- C6H12N3OP [R3m], under 8 GPa pressure: PET-OMat-S+D3(BJ) (machine-learned potential) average volume per atom 6 Å3/atom; vs measured: C6H12N3OP (R3m) at ambient pressure: volume = 7.89 Å³/atom (diffraction)
- Ta5AgIn4 [P4/mmm], under 16 GPa pressure: r2SCAN meta-GGA average volume per atom 17 Å3/atom
- Mo2CoAl3 [R-3m]: r2SCAN meta-GGA average volume per atom 14 Å3/atom
- ZrSi2-type HfGe2, under uniaxial strain of +1.5% in the [100] direction: DFT (PBEsol) average volume per atom 18 Å3/atom; vs measured: unstrained HfGe2 (Cmcm): volume = 18.03 Å³/atom (diffraction)
- gillespite-type SrCrSi4O10: DFT (PBEsol) average volume per atom 14 Å3/atom; vs measured: volume = 13.50 Å³/atom (diffraction)
- NiGe2 [C2/m], under uniaxial strain of -1.5% in the [100] direction: r2SCAN meta-GGA average volume per atom 15 Å3/atom
- COS [R3m], at 1 GPa: PET-OMat-S+D3(BJ) (machine-learned potential) average volume per atom 19 Å3/atom
- In5Ga2PSb6 [R3m], (0001) plane strained biaxially by -1%: vdW-DF2 average volume per atom 36 Å3/atom
- CsInCuSe2 [Cmme]: r2SCAN meta-GGA average volume per atom 31 Å3/atom
- Ag2PbSiO4 [I-4], under 4 GPa pressure: HSE06 hybrid DFT average volume per atom 14 Å3/atom
- La6As3PSe2 [C2/m]: BEEF-vdW average volume per atom 29 Å3/atom
- Ti2IrPtNi2Ga2 [P-4m2]: HSE06 hybrid DFT average volume per atom 14 Å3/atom